| Compound | Space group | System | Method | Remark | Result | measured |
|---|---|---|---|---|---|---|
| ZrSn2S6 | C2/m | nanosheet, layer count 1 | DFT-LDA | - | E_vac − E_CBM 5.92 eV | - |
| Li2ZnSi3 | P3m1 | - | DFT (PBE) | - | mean density of states in a window of roughly ±0.2 eV centred on E_F 0.200 states/eV per atom | - |
| L12 Ni3Fe | Pm-3m | - | DFT (PBEsol) | - | mean density of states in a window of roughly ±0.2 eV centred on E_F 0.757 states/eV per atom; spin polarisation near the Fermi level -58.88 %; maximum spin magnetic moment on a single atom 2.828 μB | ordered moment = 2.75 μB (for Fe, neutron diffraction) |
| HfVSi(100) slab | P4/nmm | 9.1 Å thick | r2SCAN+rVV10 | - | work function φ 4.23 eV | - |
| Hf2NbN3(001) slab | Immm | 19.0 Å thick | revPBE | - | work function φ 2.84 eV | - |
| ScInN2 | R-3m | neutral missing scandium atom (v_{Sc}), supercell size: 28 atoms | DFT (PBEsol) | doubtful | net spin magnetization integrated over the cell 0.299 μB; maximum spin magnetic moment on a single atom 0.021 μB | - |
| Ga2TeSe | R3m | nanosheet, 3-layer-thick film | DFT-LDA | doubtful | ionization potential 4.67 eV | - |
| HfMoO5(010) slab | Cm | 9.6 Å thick | DFT (PBEsol) | - | ionization potential 6.99 eV | - |
| Al3InAs4 | P-43m | substitutional tin on the arsenic site (Sn_{As}), substituted fraction x = 1/16 | DFT (PBE) | - | computed largest eigenvalue gap in the neighborhood of the Fermi level 0.668 eV; computed E_LUMO − E_HOMO 0.000 eV | - |
| CaLa5(010) slab | C2/m | 3.8 Å thick | DFT (PBEsol) | - | E_surf 1.12 J/m2 | - |
| Rb2LiInCl6 | R-3m | - | SevenNet-0 (machine-learned potential) | - | atomic volume 28.1 Å3/atom | - |
| Sb4Se3Te3(010) slab | C2/m | 8.3 Å thick | DFT (PBE) | - | E_vac − E_CBM 3.99 eV | - |
| LiSbSe2(010) slab | P2_1/m | 8.6 Å thick | rev-vdW-DF2 | - | ionization potential 5.35 eV | - |
| Zn2SSe(010) slab | Cm | 3.9 Å thick | DFT (PBEsol) | - | E_vac − E_CBM 3.20 eV | - |
| Janus SnSSe | P3m1 | sheet, 4 layers | PBE+D3(BJ) | - | conduction-band effective mass 0.36 m_e | - |
| CoNi2Si6 | P-3m1 | (11-20) surface, 3.8 Å film | DFT (PBEsol) | - | work function φ 4.69 eV | - |
| NbMo3S8 | Pmm2 | substitutional antimony on the sulfur site (Sb_{S}) (site 1 of 4), substituted fraction x = 1/16 | r2SCAN+rVV10 | - | mean density of states in a window of roughly ±0.4 eV centred on E_F 0.247 states/eV per atom | - |
| Fe4Ni(110) slab | I4/m | 4.4 Å thick | DFT (PBEsol) | - | average distance from each atom to its closest neighbor 2.369 Å; film thickness measured between the outermost atomic centers 3.405 Å; minimum distance between any two atoms 2.364 Å | - |
| InAlPAs | R3m | (11-20) surface, 6.1 Å film | HSE06@PBE | - | ionization potential 5.63 eV | - |
| In7PAs6 | R3 | neutral missing indium atom (v_{In}) (site 1 of 3), supercell size: 28 atoms, reference: pure elements | revTPSS | doubtful: it includes the strain energy of another functional's geometry | formation energy E_f 3.38 eV | - |
| PbSnOF2 | Pmmn | - | DFT (PBEsol) | - | lattice constant a 7.955 Å; lattice parameter b 7.971 Å; length of lattice vector c 5.584 Å; volumetric mass density 7.126 g cm⁻³; average distance from each atom to its closest neighbor 2.281 Å; minimum distance between any two atoms 2.116 Å | - |
| manganite (HMnO2) | - | substitutional chlorine on the oxygen site (Cl_{O}) (3-fold site), substituted fraction x = 1/16 | r2SCAN meta-GGA | - | substitution energy 2.79 eV | - |
| BaCuRuAs2 | I-4m2 | - | DFT (PBE) | - | mean density of states in a window of roughly ±0.2 eV centred on E_F 0.738 states/eV per atom; shear modulus (VRH average) 23.35 GPa; VRH-averaged elastic modulus E 62.67 GPa; second-order elastic constant C11 118.6 GPa; second-order elastic constant C12 37.18 GPa; second-order elastic constant C13 51.81 GPa | - |
| Cr3Si-type triniobium aluminide | - | substitutional germanium on the aluminum site (Ge_{Al}), substituted fraction x = 1/8 | r2SCAN meta-GGA | - | lattice constant a 5.176 Å; average distance from the dopant site to its 12 nearest neighbors 2.872 Å; ΔV_atom/V_atom -0.216 % | - |
| CdTe (cadmium telluride) | - | (110) surface slab, thickness of about 9 Å, with substitution of the outermost Te by Se | DFT-LDA | - | E_vac − E_CBM 4.40 eV | - |
| SnGe2SiO8 | Imm2 | - | DFT (PBEsol) | - | computed energy band gap 1.75 eV | - |
| GeHfSiO6 | P2 | - | PBE0 | - | computed energy band gap 6.83 eV | - |
| BiSbI6 | R-3 | - | PBE+D3(BJ) | - | enthalpy of formation -0.74 eV atom⁻¹ | - |
| GeSi3(11-20) slab | P3m1 | hydrogen-terminated film, 3.9 Å thick | DFT (PBEsol) | - | nucleus-to-nucleus film thickness excluding hydrogen atoms 1.927 Å; shortest distance between non-H atoms 2.338 Å | - |
| Pb2Sn2Se5S | - | sheet | SCAN | - | mean density of states in a window of roughly ±0.4 eV centred on E_F 0.300 states/eV per atom | - |
| LaSe | Immm | - | DFT (PBE) | - | atomic volume 28.4 Å3/atom | LaSe (Fm-3m): volume = 27.65 Å³/atom (diffraction) |
| Sc2InAlO6 | R3 | substitutional lead on the aluminum site (Pb_{Al}), substituted fraction x = 1/4 | DFT-LDA | doubtful: it includes the strain energy of another functional's geometry | substitution energy 6.83 eV | - |